Computed values

nickel oxide (R3̄m), biaxially strained by +3% in the (0001) plane / rigid-ion Morse (force field) / volume 9.6 Å³/atom; vs experiment: unstrained NiO (Fm-3m): volume = 9.12 Å³/atom (diffraction)